formula & symmetry & case & method & result & measured \\
\hline
A15 niobium-tin & Pm-3n & -0.8% axial strain in the [001] direction & DFT-HSE06 & density of states within about 0.2 eV of the Fermi level 1.034 states/eV per atom & - \\
HfAu$_2$Zn & Fm-3m & - & DFT-PBEsol & density of states within about 0.2 eV of the Fermi level 0.408 states/eV per atom; mean Fermi velocity 7.267 10⁵ m/s; Drude plasma energy (mean over directions) 6.004 eV; resistivity times mean free path, ρλ (mean over directions) 11.11 10⁻¹⁶ Ω m² & - \\
ordered Sc$_2$P$_{0.5}$As$_{0.5}$Bi & P2/m & - & DFT-PBEsol & density of states within about 0.2 eV of the Fermi level 0.384 states/eV per atom; shear modulus (Hill average) 34.70 GPa; Young's modulus (Hill average) 90.98 GPa; Poisson's ratio (Hill average) 0.311; longitudinal speed of sound in a polycrystal 4.391 km/s; transverse speed of sound in a polycrystal 2.300 km/s & - \\
SbSeO & I4/mmm & at the lattice parameters of SbSO & DFT-r2SCAN & density of states within about 0.2 eV of the Fermi level 0.098 states/eV per atom & - \\
infinite-layer SrCuO2 & P4/mmm & +3.6% uniaxial strain along [110], other dimensions held & DFT-PBEsol & density of states within about 0.2 eV of the Fermi level 0.190 states/eV per atom; mean Fermi velocity 6.476 10⁵ m/s; Drude plasma energy (mean over directions) 4.015 eV; resistivity times mean free path, ρλ (mean over directions) 20.49 10⁻¹⁶ Ω m²; energy relative to the unstrained cell 14.63 meV/atom; uniaxial stress, positive in tension 9.783 GPa & - \\
HfZrMoRh & P4mm & - & DFT-PBEsol & density of states within about 0.2 eV of the Fermi level 0.823 states/eV per atom; mean Fermi velocity 3.391 10⁵ m/s; shear modulus (Hill average) 58.27 GPa; Young's modulus (Hill average) 157.8 GPa; elastic constant C11 239.5 GPa; elastic constant C12 177.7 GPa & - \\
Ni$_2$Si (dinickel silicide) & Fm-3m & - & DFT (LDA) & density of states within about 0.2 eV of the Fermi level 0.663 states/eV per atom; mean Fermi velocity 4.464 10⁵ m/s & - \\
HfZr$_2$S$_2$Se$_2$Te$_2$ & Cm & -1.2% (001) biaxial strain & HLE17 & density of states within about 0.2 eV of the Fermi level 0.136 states/eV per atom & - \\
Hf$_2$NbSb & P4/mmm & - & HISS & density of states within about 0.2 eV of the Fermi level 0.472 states/eV per atom; mean Fermi velocity 5.221 10⁵ m/s & - \\
Co3Ag2Cu & C2/m & on the lattice of Co3Ag2Al & DFT-r2SCAN & density of states within about 0.2 eV of the Fermi level 0.586 states/eV per atom; spin polarisation near the Fermi level -56.17 %; largest spin moment on one atom 1.931 μB & - \\
Y$_4$C$_2$SbP & P-6m2 & - & DFT-HSE06 & density of states within about 0.2 eV of the Fermi level 0.248 states/eV per atom & - \\
MoAg$_2$ & R-3m & - & BEEF-vdW & density of states within about 0.2 eV of the Fermi level 0.746 states/eV per atom; mean Fermi velocity 5.654 10⁵ m/s & - \\
TiVGe & I4/mmm & - & DFT-HSE06 & density of states within about 0.2 eV of the Fermi level 0.417 states/eV per atom & - \\
CaAs$_2$ & C2/m & - & rVV10 & density of states within about 0.2 eV of the Fermi level 0.270 states/eV per atom & - \\
Hf$_2$Sn & Cmmm & - & DFT-PBEsol & density of states within about 0.2 eV of the Fermi level 0.654 states/eV per atom & - \\
Zr$_2$InN & P6$_3$/mmc & +0.75% axial strain in the [0001] direction & DFT-PBEsol & density of states within about 0.2 eV of the Fermi level 0.400 states/eV per atom; energy relative to the unstrained cell 0.473 meV/atom; uniaxial stress, positive in tension 1.305 GPa & - \\
Ag$_2$CdPbO$_4$ & I-42m & - & DFT (LDA) & density of states within about 0.2 eV of the Fermi level 0.346 states/eV per atom & - \\
ordered Sn$_{0.5}$Ge$_{0.25}$Si$_{0.25}$ & Pmm2 & -2.25% [010] uniaxial strain, lateral dimensions fixed & rMS-RPBEl & density of states within about 0.2 eV of the Fermi level 0.042 states/eV per atom; energy relative to the unstrained cell 6.161 meV/atom; uniaxial stress, positive in tension -2.949 GPa & - \\
ZrMo$_2$SiC$_4$ & P3m1 & (10-10) plane strained biaxially by +1%, remaining dimensions unchanged & DFT-HSE06 & density of states within about 0.2 eV of the Fermi level 0.247 states/eV per atom; energy relative to the unstrained cell 3.556 meV/atom; mean in-plane stress, positive in tension 4.305 GPa & - \\
Zr$_2$RuSi$_2$ & Immm & - & DFT (LDA) & density of states within about 0.2 eV of the Fermi level 0.583 states/eV per atom & - \\
TiCr$_5$ & C2/m & - & TASK & density of states within about 0.2 eV of the Fermi level 0.588 states/eV per atom & - \\
V$_4$WRu & Cmmm & - & r2SCAN+D3(BJ) & density of states within about 0.2 eV of the Fermi level 0.472 states/eV per atom & - \\
Zr$_2$AgZn & Pmm2 & - & TM & density of states within about 0.2 eV of the Fermi level 0.840 states/eV per atom; mean Fermi velocity 3.312 10⁵ m/s & - \\
ordered Zr$_{0.5}$Ti$_{0.5}$NbN$_2$ & Pmmm & - & DFT-PBEsol & density of states within about 0.2 eV of the Fermi level 0.457 states/eV per atom; shear modulus (Hill average) 162.7 GPa; Young's modulus (Hill average) 414.4 GPa; Poisson's ratio (Hill average) 0.274; longitudinal speed of sound in a polycrystal 8.339 km/s; transverse speed of sound in a polycrystal 4.655 km/s & - \\
ZrTaNb$_2$ & Fm-3m & - & DFT-PBEsol & density of states within about 0.2 eV of the Fermi level 1.646 states/eV per atom; mean Fermi velocity 4.534 10⁵ m/s; shear modulus (Hill average) 30.86 GPa; Young's modulus (Hill average) 87.04 GPa; elastic constant C11 217.4 GPa; elastic constant C12 133.2 GPa & - \\
MnCo3 & Pm-3m & - & WC & density of states within about 0.2 eV of the Fermi level 1.758 states/eV per atom; mean Fermi velocity 2.273 10⁵ m/s; spin polarisation near the Fermi level -7.45 %; largest spin moment on one atom 2.489 μB & Co0.75Mn0.25 (alloy, Fm-3m): ordered moment = 0.6 μB (for Co, average moment) \\
HfPtS$_3$Te & P3m1 & - & r2SCAN+rVV10 & density of states within about 0.2 eV of the Fermi level 0.174 states/eV per atom & - \\
PtNi5 & P-6m2 & on the lattice of CoNi5 & OFR2 & density of states within about 0.2 eV of the Fermi level 1.792 states/eV per atom; spin polarisation near the Fermi level -81.07 %; largest spin moment on one atom 0.681 μB & - \\
Sc$_3$Sb$_2$ & R-3m & - & DFT-r2SCAN & density of states within about 0.2 eV of the Fermi level 0.935 states/eV per atom & - \\
LiIr & P-6m2 & - & DFT-HSE06 & density of states within about 0.2 eV of the Fermi level 0.440 states/eV per atom & - \\
Pt5Cu & P4/mmm & - & DFT-PBEsol & density of states within about 0.2 eV of the Fermi level 1.482 states/eV per atom; Drude plasma energy (mean over directions) 6.742 eV; Drude plasma energy (in the basal plane) 7.153 eV; Drude plasma energy (along c) 5.833 eV; resistivity times mean free path, ρλ (mean over directions) 5.064 10⁻¹⁶ Ω m²; resistivity times mean free path, ρλ (in the basal plane) 4.471 10⁻¹⁶ Ω m² & - \\
Co$_3$PtMn$_4$ & Im-3m & - & DFT (LDA) & density of states within about 0.2 eV of the Fermi level 0.789 states/eV per atom; spin polarisation near the Fermi level 63.50 %; largest spin moment on one atom 2.866 μB & - \\